Computed values

CoAgAlAs [Pm] was studied in PBE, where its formation enthalpy equals -0.06 eV/atom.

Pb₃S₂Te [#164] was studied in PET-MAD-S 1.6 (machine-learned potential), where its formation enthalpy equals -0.62 eV/atom.

Within r2SCAN, TiBiAl2O6 [P4/mmm] is found to have an electronic DOS in a window of about ±0.2 eV centered on the Fermi energy of 0.135 states/eV per atom, a near-E_F spin polarization of 100 % and a highest spin moment of any atom of 1.069 μ_B.

Within PBEsol, Fe4SnGe7 [Amm2] (+2% biaxial strain in the (100) plane, other dimensions held) is found to have an electronic DOS in a window of about ±0.4 eV centered on the Fermi energy of 0.549 states/eV per atom, a near-E_F spin polarization of -24.15 %, a highest spin moment of any atom of 1.355 μ_B, a strain-induced change in total energy of 10.79 meV atom⁻¹ and a direction-averaged in-plane stress σ_ip (positive for tension) of 5.917 GPa.

Pd2Se3S [P21] (-1.5% biaxial strain in the (001) plane) was studied in rev-vdW-DF2 (remark: doubtful), where its electronic DOS in a window of about ±0.4 eV centered on the Fermi energy equals 0.179 states/eV per atom and its strain-induced change in total energy equals 3.193 meV atom⁻¹.

Within r2SCAN, LuBaPI₂ [#187] (at p = 6 GPa) is found to have an electron effective mass m* of 1.21 m_e.

GeS2 [I-42d] (+2% uniaxial strain along [110]) was studied in PBE, where its volume equals 25.7 A^3/atom. Experiment gives unstrained GeS2 (I-42d) a volume of 22.88 Å³/atom (diffraction).

Cu₂MnTiS₄ [#121] was studied in PBEsol (remark: not the ground state; doubtful), where its electron effective mass m* equals 0.77 m_e.

Within GFN1-xTB (tight binding), Ga₂AlP₃ [#156] is found to have a volume of 22.1 A^3/atom.

Within PBEsol, NbCrCN [#156] is found to have an electronic DOS in a window of about ±0.2 eV centered on the Fermi energy of 0.235 states/eV per atom and a Fermi velocity averaged over the Fermi surface of 2.606 10⁵ m/s.

Within r2SCAN+rVV10, Cd₂BeSeTe₂ [#156] (remark: doubtful: it includes the strain energy of another functional's geometry) is found to have a formation enthalpy of -0.52 eV/atom.

PbB₂GeO₆ [#148] ((0001)-plane biaxial strain: -1.5%) was studied in rVV10, where its theoretical band gap equals 3.61 eV.

Within r2SCAN, La2CH2 [I-4m2] (at 2 GPa) is found to have an a of 4.158 Å, a lattice constant c of 14.27 Å, a density ρ of 3.928 g/cc, a nearest-neighbor distance averaged over all atoms of 2.371 Å, a shortest H–neighbor distance in the first coordination shell of 2.343 Å and a first-shell H bond distance (max.) of 2.413 Å.

Within GFN1-xTB (tight binding), NbTi5C2N2 [C2] (+1% biaxial strain in the (001) plane) is found to have a strain-induced change in total energy of 2.296 meV atom⁻¹ and a direction-averaged in-plane stress σ_ip (positive for tension) of 3.434 GPa.

Within LDA, Al₃BP₂As₂ [#25] is found to have a longitudinal acoustic velocity (polycrystalline average) of 6.994 km/s, a polycrystalline transverse sound velocity of 4.005 km/s and a Debye temperature derived from elastic moduli of 498.6 K.

Within PBE+U, zinc-blende lead(II) selenide (remark: doubtful: the cell is unstable against strain in DFT) is found to have a c11 of 34.30 GPa, a c12 of 30.28 GPa and a c44 of -4.91 GPa.

Within HSE06@PBE, SiGe3O8 [Immm] (-1% biaxial strain in the (001) plane) is found to have a theoretical smallest valence-to-conduction band gap at the same k-point of 4.027 eV.

zirconium(IV) telluride (ZrTe₂) [#194] was studied in PBE+D2 (remark: doubtful: it includes the strain energy of another functional's geometry), where its energy relative to the 1T phase equals 115.4 meV atom⁻¹.

bismuth orthoniobate (BiNbO₄) [#65] was studied in HSE06, where its theoretical band gap equals 2.40 eV. Measurements on BiNbO4 (Pnna) find an optical gap of 3.08 eV (at an unstated temperature, by diffuse reflectance, on a polycrystal).

Within MACE-MPA-0 (machine-learned potential), Pb₅Zr₃Sn₂O₁₅ [#160] is found to have a formation enthalpy of -2.17 eV/atom.

Within PBEsol, chalcopyrite cadmium silicon diarsenide is found to have a lowest optical-branch frequency at the BZ center (negative for an imaginary mode) of 44.65 1/cm.

Within SCAN, Ge₂TiSnO₆ [#99] is found to have a theoretical smallest valence-to-conduction band gap at the same k-point of 2.858 eV.

Within PBE+U, EuRh2SiP [I4/mmm] is found to have a total magnetic moment per atom of 0.00 μB per atom.

Cd₃STe₂ [#156] was studied in GW (G0W0 from PBE), where its theoretical smallest valence-to-conduction band gap at the same k-point equals 0.769 eV.